Computed values

When SrRhGe3 (strontium rhodium germanide) [I4mm, no. 107] (under an applied pressure of 2.5 GPa) is calculated with r2SCAN+SOC, the density of states within about 0.2 eV of the Fermi level is 0.333 states/eV per atom.
When Nb2Ru3Co [R-3m] (on the lattice of Nb2Fe3Co) is calculated with WC, the density of states within about 0.2 eV of the Fermi level is 0.987 states/eV per atom.
We ran PBEsol+SOC on RuPdSi2 [P4/mmm] and found that its density of states within about 0.2 eV of the Fermi level is 0.438 states/eV per atom and its mean Fermi velocity is 5.164 10⁵ m/s.
When Co2RuSi2 (cobalt ruthenium silicide) [I4/mmm, no. 139] ((001) biaxial strain, ε = -1%) is calculated with r²SCAN, the density of states within about 0.2 eV of the Fermi level is 1.117 states/eV per atom, the energy relative to the unstrained cell is 1.627 meV/atom and the mean in-plane stress, positive in tension is -2.068 GPa.
When Y6Al2O (yttrium aluminum oxide) [Fm-3m, no. 225] is calculated with r²SCAN (remark: doubtful: the average over energy may be far from the value at the Fermi level itself, and can even change the other way), the density of states within about 0.2 eV of the Fermi level is 0.868 states/eV per atom.
Experimentally, Ba2FeWO6 (I4/m) has an ordered moment of 3.49 μB (for Fe, 10 K, neutron powder diffraction). We ran v2-sregTM on Ba2FeWO6 double perovskite [Fm-3m, no. 225] and found that its density of states within about 0.2 eV of the Fermi level is 0.257 states/eV per atom, its spin polarisation near the Fermi level is -100 % and its largest spin moment on one atom is 3.709 μB.
When A15 vanadium-gallium is calculated with HSE, the density of states within about 0.2 eV of the Fermi level is 1.253 states/eV per atom.
When Ti2Cu2Si2AsP [P4mm, no. 99] is calculated with r2SCAN-L, the density of states within about 0.2 eV of the Fermi level is 0.274 states/eV per atom.
When Pt2CuGa [Fm-3m] is calculated with BEEF-vdW, the density of states within about 0.2 eV of the Fermi level is 0.479 states/eV per atom and the mean Fermi velocity is 6.390 10⁵ m/s.
When intermetallic TaMo7 [Im-3m, no. 229] is calculated with r²SCAN, the density of states within about 0.2 eV of the Fermi level is 0.559 states/eV per atom.
We ran optB88-vdW on intermetallic Ta2W4Ru [R-3m, no. 166] and found that its density of states within about 0.2 eV of the Fermi level is 0.644 states/eV per atom.
When LuPd [Pm-3m] (on the lattice of ScPd) is calculated with r²SCAN, the density of states within about 0.2 eV of the Fermi level is 0.468 states/eV per atom and the mean Fermi velocity is 8.922 10⁵ m/s.
We ran MS2 on intermetallic Mo3Al5 [Cmmm, no. 65] and found that its density of states within about 0.2 eV of the Fermi level is 0.628 states/eV per atom.
We ran OFR2 on Mo2N [I41/amd] and found that its density of states within about 0.2 eV of the Fermi level is 0.691 states/eV per atom.
When intermetallic Li3Ga [Fm-3m, no. 225] ((110) biaxial strain, ε = -3.6%) is calculated with GGA-PBEsol, the density of states within about 0.2 eV of the Fermi level is 0.376 states/eV per atom, the mean Fermi velocity is 8.293 10⁵ m/s, the energy relative to the unstrained cell is 9.454 meV/atom and the mean in-plane stress, positive in tension is -2.978 GPa.
We ran r2SCAN+D3(BJ) on ReMoS3Te [P3m1, no. 156] (under an applied pressure of 6 GPa) and found that its density of states within about 0.2 eV of the Fermi level is 0.347 states/eV per atom.
We ran SCAN on CuAl3 [C2/m] and found that its density of states within about 0.2 eV of the Fermi level is 0.340 states/eV per atom and its mean Fermi velocity is 11.19 10⁵ m/s.
When Ga5N4 (gallium nitride) [R-3m, no. 166] is calculated with r2SCAN+D3(BJ), the density of states within about 0.2 eV of the Fermi level is 0.047 states/eV per atom.
When ZrTa2TiSi2 (zirconium tantalum titanium silicide) [Cm, no. 8] is calculated with GGA-PBEsol, the density of states within about 0.2 eV of the Fermi level is 0.593 states/eV per atom, the shear modulus (Hill average) is 120.5 GPa, the Young's modulus (Hill average) is 295.7 GPa, the resistivity times mean free path, ρλ (mean over directions) is 13.46 10⁻¹⁶ Ω m², the Poisson's ratio (Hill average) is 0.227 and the longitudinal speed of sound in a polycrystal is 6.005 km/s.
We ran N12-SX on CMo2 [P-3m1] and found that its density of states within about 0.2 eV of the Fermi level is 0.374 states/eV per atom and its mean Fermi velocity is 8.047 10⁵ m/s.
We ran HSEsol on Ti2Ta2N3 (titanium tantalum nitride) [I4/mmm, no. 139] and found that its density of states within about 0.2 eV of the Fermi level is 0.376 states/eV per atom.
We ran WC on intermetallic Mg4RhZn [P4/mmm, no. 123] and found that its density of states within about 0.2 eV of the Fermi level is 0.328 states/eV per atom.
When In2GaBSb4 [Pmm2, no. 25] is calculated with r²SCAN, the density of states within about 0.2 eV of the Fermi level is 0.031 states/eV per atom.
We ran r²SCAN on intermetallic La2Rh [R-3m, no. 166] ((0001) biaxial strain, ε = -0.8%) and found that its density of states within about 0.2 eV of the Fermi level is 1.032 states/eV per atom, its mean Fermi velocity is 3.537 10⁵ m/s, its energy relative to the unstrained cell is 0.381 meV/atom and its mean in-plane stress, positive in tension is -0.389 GPa.
We ran vdW-DF3-opt2 on Hf3N (hafnium nitride) [R-3c, no. 167] and found that its density of states within about 0.2 eV of the Fermi level is 0.711 states/eV per atom.
We ran GGA-PBEsol on TiMoSi3C5 [P3m1, no. 156] ((0001) biaxial strain, ε = +1%) and found that its density of states within about 0.2 eV of the Fermi level is 0.333 states/eV per atom, its energy relative to the unstrained cell is 3.025 meV/atom and its mean in-plane stress, positive in tension is 4.286 GPa.
We ran HSEsol on RuCu2Al [Pmmm] and found that its density of states within about 0.2 eV of the Fermi level is 0.241 states/eV per atom and its mean Fermi velocity is 6.791 10⁵ m/s.
When Mg2ScWS3O3 [P1, no. 1] is calculated with HSE (remark: doubtful: a missing or small moment may come from starting with too little spin, or none), the density of states within about 0.2 eV of the Fermi level is 0.248 states/eV per atom.
We ran DFT-LDA on Sn2SSe2Te [P3m1] and found that its density of states within about 0.2 eV of the Fermi level is 0.273 states/eV per atom.
We ran DFT-LDA on intermetallic Ca2PdIn [P4/mmm, no. 123] and found that its density of states within about 0.2 eV of the Fermi level is 0.473 states/eV per atom and its mean Fermi velocity is 6.532 10⁵ m/s.
When intermetallic YZn2Al [R-3m, no. 166] is calculated with r²SCAN, the density of states within about 0.2 eV of the Fermi level is 0.460 states/eV per atom, the mean Fermi velocity is 6.776 10⁵ m/s, the Drude plasma energy (mean over directions) is 5.401 eV, the Drude plasma energy (in the basal plane) is 5.429 eV, the Drude plasma energy (along c) is 5.346 eV and the resistivity times mean free path, ρλ (mean over directions) is 12.18 10⁻¹⁶ Ω m².
We ran r²SCAN on hcp aluminum (+1.2% [1-100]/[0001] shear strain) and found that its density of states within about 0.2 eV of the Fermi level is 0.385 states/eV per atom, its mean Fermi velocity is 15.24 10⁵ m/s, its energy relative to the unstrained cell is 0.488 meV/atom and its shear stress is 0.559 GPa.